Simulation summary

At the GGA-PBEsol level, purple plague (AuAl2) ((001) in-plane biaxial strain of -1.2%) shows an atomic volume of 17.9 Å^3/atom. Measurements on unstrained AuAl2 (Fm-3m) find a volume of 18.00 Å³/atom (diffraction).
At the HSE06 hybrid DFT level, half-Heusler lithium zinc arsenide shows a calculated band gap of 1.61 eV. When it is measured, the band gap is 1.5 eV (direct).
At the vdW-DF-C09 level, TiIr (Cmmm) ((001) in-plane biaxial strain of +0.75%) shows an electronic DOS in a window of about ±0.2 eV centered on the Fermi energy of 0.774 states/eV per atom, an avg. Fermi velocity vF of 3.658 10⁵ m/s, a strain energy per atom of 2.260 meV per atom and a mean in-plane stress (negative in compression) of 3.378 GPa.
At the r2SCAN meta-GGA level, TaNb5Fe2 (I4/mmm) shows an electronic DOS in a window of about ±0.2 eV centered on the Fermi energy of 0.833 states/eV per atom, an electron spin polarization in an energy window around EF of 18.16 %, a polycrystalline shear modulus in the Voigt-Reuss-Hill approximation of 56.23 GPa, a Young's modulus E in the Hill approximation of 152.2 GPa, an elastic stiffness constant C11 of 239.5 GPa and an elastic stiffness constant C12 of 148.2 GPa.